| Formula | Space group | System | Theory | Remark | Result | experimental value |
|---|---|---|---|---|---|---|
| FeSi-type cobalt monosilicide | - | neutral Si-on-Co antisite defect, 32-atom host supercell, Si-rich regime | PW91 | - | defect formation energy 2.50 eV | - |
| Pb$_4$SSe$_3$ | Pmmm | neutral S-on-Se antisite defect (site 1 of 2), 32-site supercell, all Δμ = 0 relative to the elemental phases | PET-OMat-S (machine-learned potential) | - | defect formation energy 0.04 eV | - |
| TaNbC$_2$ | P4/mmm | (110) slab, 6.7 Å thin film | DFT-PBEsol | - | workfunction 3.56 eV | - |
| In$_6$SbAs$_2$P$_3$ | P31m | (10$\bar{1}$0) slab, 6.5 Å thin film | r2SCAN+D3(BJ) | - | E$_{surf}$ 0.69 J/m^2 | - |
| BaSnO$_2$ | P2$_1$/c | (010) slab, 16.4 Å thin film | DFT-PBEsol | - | E$_{surf}$ 0.28 J/m^2 | - |
| tetragonal titanium hydride | - | (101) slab, 5.1 Å thin film | PET-MAD-S 1.6 (machine-learned potential) | - | E$_{surf}$ 1.15 J/m^2 | - |
| Pb$_4$Zr$_2$HfTiO$_{12}$ | Amm2 | - | DFT-PBEsol | - | ΔH$_{mix}$ relative to Pb$_2$ZrTiO$_6$ (Pmm2) and Pb$_2$ZrHfO$_6$ (Pmm2) 4.179 meV/atom | - |
| Ga$_2$BP$_3$ | Cc | - | DFT (LDA) | - | enthalpy of formation -0.33 eV atom⁻¹ | - |
| hcp palladium | - | (0001) slab, 4.6 Å thin film | DFT (r2SCAN) | doubtful: it includes the strain energy of another functional's geometry | E$_{surf}$ 1.38 J/m^2 | Pd (fcc, Fm-3m): mean surface energy 2.1 J/m² |
| Bi$_5$SbSeTe$_8$ | Cm | two-dimensional crystal, layer number N = 1 | PBE+D3(BJ) | - | E$_{vac}$ − E$_{VBM}$ 5.20 eV | - |
| low quartz (silica) | - | (0001) slab, 9.1 Å thin film | DFT-PBE | - | E$_{vac}$ − E$_{VBM}$ 8.36 eV | SiO2 (amorphous): ionisation energy 9.4 eV |
| Ti$_4$InC$_2$Sb | P$\bar{6}$m2 | - | DFT (LDA) | - | density of electronic states g(E) within roughly 0.2 eV on either side of the Fermi level 0.445 states/eV per atom | - |
| Ge$_2$SSe | Pmc2$_1$ | two-dimensional crystal, layer number N = 1 | rev-vdW-DF2 | - | theoretical band gap E$_g$ 1.31 eV | bulk Ge2SSe (alloy, Pnma): band gap 1.28 eV (optical absorption) |
| Mo$_3$CrN$_4$ | P$\bar{6}$m2 | Cu substituting for Cr, 1 out of 4 | WC | - | density of electronic states g(E) within roughly 0.4 eV on either side of the Fermi level 0.473 states/eV per atom | - |
| In$_2$GaP$_2$As | Imm2 | (010) slab, 12.3 Å thin film | HSE06@PBE | - | E$_{vac}$ − E$_{VBM}$ 5.33 eV | - |
| PtCuSn$_2$ | Pnnm | (010) slab, 14.3 Å thin film | DFT-PBE | - | density of electronic states g(E) within roughly 0.2 eV on either side of the Fermi level 0.514 states/eV per atom | - |
| gamma-indium monoselenide | R3m | two-dimensional crystal, 3-layer slab | r2SCAN+rVV10 | - | E$_{vac}$ − E$_{VBM}$ 5.76 eV | - |
| Sn$_3$Si$_5$ | Pm | - | DFT-PBE | doubtful: the gap is so narrow that the bands may be inverted | electron effective mass m* 0.17 m₀ | - |
| hafnium monosilicide | P6$_3$/mmc | - | DFT-PBEsol | - | lattice parameter a 3.689 angstrom; lattice constant c 6.639 angstrom; calculated density 8.766 g/cm^3; nearest-neighbor distance averaged over all atoms 2.700 angstrom; minimum distance between any two atoms 2.700 angstrom | HfSi (Pnma): density 10.28 g/cm³ (X-ray) |
| Ta$_2$VC$_3$ | Immm | (010) slab, 8.7 Å thin film | optB88-vdW | - | theoretical band gap E$_g$ 0.00 eV | - |
| In$_3$Al$_2$P$_5$ | R3m | (11$\bar{2}$0) slab, 8.2 Å thin film | PET-MAD-S 1.6 (machine-learned potential) | - | E$_{surf}$ 0.76 J/m^2 | - |
| MgZn$_2$SeTe$_2$ | Imm2 | - | PBE0@PBE | - | theoretical band gap E$_g$ 2.78 eV | - |
| ScHf$_3$ | P6$_3$/mmc | - | revPBE | - | density of electronic states g(E) within roughly 0.4 eV on either side of the Fermi level 0.898 states/eV per atom | - |
| InGaSSe | R3m | sheet, 3 layers | r2SCAN+D3(BJ) | doubtful | E$_{vac}$ − E$_{VBM}$ 6.40 eV | - |